{"compound": "monoclinic InSb2S4Cl", "space_group": "C2/m, No. 12", "system": "geometry optimized at the r²SCAN+rVV10 level", "method": "DD-r2SCANH with spin-orbit coupling", "computed band gap [eV]": 2.28, "measured": "band gap 1.8 eV (UV-vis diffuse reflectance)"}
{"compound": "FeB-type YNi", "space_group": "Pnma", "method": "revTPSS", "lattice constant a [Å]": 7.114, "lattice constant b [Å]": 4.053, "lattice constant c [Å]": 5.454, "measured": "a = 7.12 Å (single crystal, single-crystal rotation and Weissenberg X-ray photographs, on the paper's own axes)"}